Computed values

When a neutral Zn interstitial in Cd5ZnS5Te (P3m1) (36-atom cell, from the pure elements) is calculated with r2SCAN+D4, the defect formation enthalpy ΔHf is 1.70 eV. When LiPVO4F (P-1) is calculated with r2SCAN meta-GGA, the cell parameter a is 5.157 Å, the unit cell dimension b is 5.300 Å and the lattice parameter c is 7.271 Å. Experiment gives LiPVO4F (P-1) a = 5.173, b = 5.308, c = 7.261 Å (triclinic tavorite-type, 300 K, neutron powder diffraction, on the paper's own axes). We ran SevenNet-0 (machine-learned potential) on RuIr2Co2 (R-3m) and found that its elastic stiffness c44 is 40.24 GPa, its Poisson's ratio (Voigt–Reuss–Hill average) is 0.396, its longitudinal sound velocity vl (polycrystalline) is 4.876 km s⁻¹, its polycrystalline shear wave velocity is 2.025 km s⁻¹ and its Debye temperature from elastic constants is 288.2 K. When an intermetallic MgLaSc2Pd4(11-20) slab (R-3m) (film thickness 6.8 Å) is calculated with HSE06 hybrid DFT, the electronic density of states near the Fermi level (within about 0.2 eV) is 0.467 states/eV per atom. We ran DFT (PBEsol) on a neutral vacancy on the N sublattice in Zr6CN2 (P-31m) (27-atom supercell) and found that its electronic density of states near the Fermi level (within about 0.4 eV) is 0.858 states/eV per atom. We ran r2SCAN+SOC on In substituting for Ga in intermetallic MgPt5Ga (P4/mmm) (1 out of 4) and found that its electronic density of states near the Fermi level (within about 0.4 eV) is 0.726 states/eV per atom. When a neutral Hf interstitial in VHf3TaS10 (P3m1) (45-atom cell) is calculated with BEEF-vdW (remark: doubtful), the total spin moment ms of the cell is 3.292 μ_B. We ran AM05 on the neutral Ag self-interstitial in intermetallic Au2Ag (I41/amd) (24-atom supercell) and found that its electronic density of states near the Fermi level (within about 0.4 eV) is 0.285 states/eV per atom.